Simulation summary

AgMgCsS2 (space group Cmme, No. 67) / HISS+SOC / Θ_D (elastic) 165.4 K
ZrHf2Se4S2 (space group Cm, No. 8) / vdW-DF2 / directional harmonic mean hole mass ⟨1/m_h*⟩⁻¹ 0.746 m_e
Al2In3As5 (space group R3m, No. 160), P = 2 GPa / HSE06 hybrid DFT / computed E_g 1.18 eV
AuBC4N4 (space group P-43m, No. 215) / r2SCAN meta-GGA (remark: doubtful) / directional harmonic mean hole mass ⟨1/m_h*⟩⁻¹ 3.096 m_e
IrRu5Ti2 (space group Amm2, No. 38) / DFT (PBEsol) / volume per atom 13.8 A^3/atom
CoV3Hf2 (space group R-3m, No. 166), -1% [11-20] uniaxial strain / SevenNet-0 (machine-learned potential) / volume per atom 15.8 A^3/atom
In2S3 (space group R-3c, No. 167), P = 4 GPa / DFT (PBEsol) (remark: without LO-TO splitting) / maximum zone-center phonon frequency (no LO-TO splitting) 362 1/cm [measured: In2S3 (tetragonal defect spinel, I41/amd) at ambient pressure: highest zone-centre phonon 367 cm⁻¹ (Raman scattering)]
SnZnCo2 (space group Fm-3m, No. 225) / r2SCAN meta-GGA / frequency of the lowest Γ-point optical mode (negative values denote imaginary frequencies) 182.6 1/cm
SnCaSr (space group Pnma, No. 62) / PET-MAD-S 1.6 (machine-learned potential) / highest phonon frequency at q = 0 for the cell used in the calculation 185.8 1/cm
ScNi2In (space group Immm) / HISS / computed E_g 0.00 eV
SnCu2S3 (space group Imm2, No. 44) / r2SCAN meta-GGA / frequency of the lowest Γ-point optical mode (negative values denote imaginary frequencies) 65.16 1/cm
hollandite TiO2 (space group I4/m) / rigid-ion Morse (force field) / volume per atom 13.0 A^3/atom [measured: TiO2 (P42/mnm): volume 10.39 Å³/atom (diffraction)]
GaAl4Ni (space group P4/mmm, No. 123) / LAK / volume per atom 16.7 A^3/atom
Zn6S2TeSe3 (space group P1, No. 1), uniaxial [001] strain of +1.5%, laterally clamped / r2SCAN meta-GGA / frequency of the lowest Γ-point optical mode (negative values denote imaginary frequencies) 57.62 1/cm / average high-frequency dielectric constant 6.385 / static refractive index n(0) averaged over directions 2.527
AgNb2 (space group P4/nmm, No. 129) / r2SCAN meta-GGA / density 9.132 g cm⁻³ / average nearest-neighbor distance 2.832 angstrom / unit-cell edge length a 3.355 angstrom / cell length c 9.488 angstrom / avg. NN distance at the Ag site (14 neighbors) 3.031 angstrom
Ti3Ir2Ga3 (space group P-62m) / SevenNet-l3i5 (machine-learned potential) / volume per atom 15.9 A^3/atom
GeVTe3 (space group R-3, No. 148), fixed GeCrTe3 cell / PBEsol+DMFT / max. long-lived d moment (PM state) 2.645 μB / maximum equal-time d-shell moment 2.967 μB
Mo2W2Si5Ge3 (space group I4mm, No. 107) / HSE06 hybrid DFT / volume per atom 13.9 A^3/atom
MgAgLa2 (space group Amm2, No. 38), fixed Sr2AgMg cell / r2SCAN meta-GGA / density of states N(E) averaged over approximately E_F ± 0.2 eV 1.724 states/eV per atom / Fermi-surface average of v_F 1.789 10⁵ m/s
Al2CO (space group I-42d, No. 122) / r2SCAN meta-GGA / formation energy from the elements -1.44 eV atom⁻¹
Al5P2As2Sb (space group R3m) / PBEsol+SOC (remark: doubtful: the gap is so narrow that the bands may be crossed or inverted) / computed E_g 0.05 eV
PdCo2Fe (space group P4mm, No. 99) / DFT (PBEsol) / formation energy from the elements 0.03 eV atom⁻¹
SnNi8 (space group I4/mmm, No. 139) / r2SCAN+SOC / net spin moment 0.44 Bohr magnetons per atom
ZnMgSeS (space group P1, No. 1), ε_biax = +2.4% in the (001) plane, all other strains zero / r2SCAN meta-GGA / strain energy 10.47 meV per atom / average of the two in-plane principal stresses (tension taken as positive) 3.001 GPa